At the r2SCAN+rVV10 level, FeMnCo2Pt8 (No. 162) shows a net spin moment of 1.15 μ_B/atom.

According to HISS, Fe5Co6In (Immm) has a calculated band gap E_g of 0.00 eV.

At the Stillinger-Weber (force field) level, ZnHgSeTe (P3m1) (remark: without LO-TO splitting) shows an ω_max(Γ) of 305 cm⁻¹.

According to LDA (VWN), FeCoSe (No. 164) has a net spin moment of 1.23 μ_B/atom.

According to hybrid DFT (HSE06), CaScPb6 (P4/mmm) (remark: doubtful: it includes the strain energy of another functional's geometry) has a ΔH_f of -0.27 eV per atom.

According to DFT-PBEsol, Rh6IrPt (No. 123) has an average DOS within approximately ±0.2 eV of the Fermi level of 1.245 states/eV per atom.

At the r2SCAN+D3(BJ)-ATM level, C10H2CuF12O4 (No. 2) (P = 1 GPa) shows an atomic volume of 10.8 Å^3/atom. Experimentally, C10H2CuF12O4 (P-1) at ambient pressure has a volume of 12.02 Å³/atom (100 K, diffraction).

At the DFT (r2SCAN) level, Zr2MoGe2 (P4/mbm) (+2% biaxial strain in the (100) plane) (remark: doubtful: the k-mesh, or the interpolation on it, may be too coarse) shows an average DOS within approximately ±0.2 eV of the Fermi level of 0.297 states/eV per atom.

At the DFT (r2SCAN) level, Pd4Mn5 (No. 71) (remark: not the ground state; doubtful: it relaxed to a cell whose proportions differ from the given one's by over 8%) shows a bulk modulus B of 117 GPa.

According to DFT-PBEsol, Ti3Mo4 (No. 139) has an elastic modulus C33 of 270.3 GPa, an elastic modulus C44 of 64.64 GPa, a ν (Hill average) of 0.315, a v_L (polycrystal) of 6.015 km s⁻¹, a transverse acoustic velocity v_T in polycrystalline form of 3.128 km s⁻¹ and a Θ_D (elastic) of 417.6 K.

At the PET-OMat-S (machine-learned potential) level, Pt5PbP (No. 123) ((110) plane strained biaxially by -2.4%) shows an E_strain of 17.46 meV/atom and an average in-plane stress (σ_xx + σ_yy)/2 (tensile > 0) of -6.812 GPa.

According to LDA (VWN), Fe3Al (Fm-3m) has a net spin moment of 1.36 μ_B/atom. In the lab, it shows a saturation moment per atom of 1.3 μB.

At the DFT-PBEsol level, hexagonal-diamond Ge ((11-20) plane strained biaxially by +1.5%) shows an atomic volume of 23.3 Å^3/atom. Experiment gives unstrained Ge (Fd-3m) a volume of 22.63 Å³/atom (298 K, diffraction).

According to TPSSh, Sc2MnTeO8 (No. 65) (FM ordering) has a net spin moment of 0.25 μ_B/atom.

At the DD-r2SCANH level, Ag2BiSbS2Cl4 (No. 38) shows a strong optical absorption onset E_onset at 10 μm⁻¹ of 3.289 eV, a reflectance at 589 nm of 21.12 %, a n at 589 nm of 2.700, an imaginary refractive index (589 nm) of 0.014, a n at 193 nm of 1.890 and an imaginary refractive index (193 nm) of 1.841.

At the DFT-PBEsol level, MgSc2Co (No. 123) shows an average DOS within approximately ±0.2 eV of the Fermi level of 0.737 states/eV per atom, a Fermi velocity averaged over the Fermi surface of 3.493 10⁵ m/s, a spin polarization ratio near the Fermi energy of -1.80 % and a largest on-site spin moment of 0.542 μ_B.